At the PBEsol level, TeSe5 [No. 1] (remark: doubtful) shows a static dielectric constant ε0 of 40.2.
According to optB86b-vdW, L1₁-ordered PtCu (+2% [0001] uniaxial strain) has a mean density of states in a window of roughly ±0.2 eV centred on EF of 0.422 states/eV per atom and a mean Fermi velocity ⟨vF⟩ of 7.587 10⁵ m/s.
At the r2SCAN+D3(BJ) level, a sheet of SiP (on the lattice of GeP) shows a theoretical E_gap of 1.93 eV.
At the HSE03 level, LaCuOSe [P4/nmm] (+3% biaxial strain in the (001) plane, other dimensions held) shows a theoretical Eg^dir of 2.436 eV. As measured, unstrained LaCuOSe (ZrCuSiAs type, P4/nmm) has a band gap of 2.8 eV.
According to LDA, SrRu2TiO6 [No. 123] has a mean density of states in a window of roughly ±0.2 eV centred on EF of 0.897 states/eV per atom, an electron spin polarization in an energy window around EF of 5.50 % and a maximum site-projected spin moment of 0.632 μB.
At the r2SCAN level, Ba3Ti2SnO9 [No. 65] ((001) plane strained biaxially by -1%) (remark: doubtful) shows a directionally averaged hole effective mass (harmonic mean) of 1.213 m0.
At the GFN1-xTB (tight binding) level, HfSi2N4 [No. 6] shows a volume of 12.6 Å3/atom.
At the PET-OMAD-S (machine-learned potential) level, Sr2Ca2As2O [No. 35] ((100) plane strained biaxially by -2%) shows a volume of 23.7 Å3/atom.
At the MACE-MPA-0 (machine-learned potential) level, In2NAs [Pmn21] (+1.2% biaxial strain in the (001) plane) shows a min. optical phonon freq. at Γ (imag. as negative) of 43.99 cm⁻¹.
According to PET-MAD-S 1.6 (machine-learned potential), MgSnN2 [R3m] (on the lattice of MgGeN2) has a min. optical phonon freq. at Γ (imag. as negative) of 97.09 cm⁻¹.
According to HSE06@PBE, cubic perovskite cesium lead tribromide (+2.4% [110] uniaxial strain) has a theoretical E_gap of 2.34 eV.
According to PBEsol, Ge9Si [No. 160] (-3.6% (0001) biaxial strain, out-of-plane dimension fixed) (remark: doubtful: the gap is so narrow that the bands may be crossed or inverted) has a theoretical E_gap of 0.12 eV.
According to rigid-ion Morse (force field), cubic strontium titanium oxide ((001) plane strained biaxially by +0.75%) has a volume of 12.2 Å3/atom. Measurements on unstrained SrTiO3 (Pm-3m) find a volume of 11.91 Å³/atom (diffraction).
At the HSE06 level, 2H-copper indium oxide [No. 194] (+3% [0001] uniaxial strain) shows a theoretical E_gap of 1.53 eV.
At the GFN1-xTB (tight binding) level, 2H-SiGe shows a theoretical Eg^dir of 1.047 eV.
At the PBE+D3(BJ) level, Bi2Sb2Se3Te3 [No. 8] shows a volume of 29.9 Å3/atom.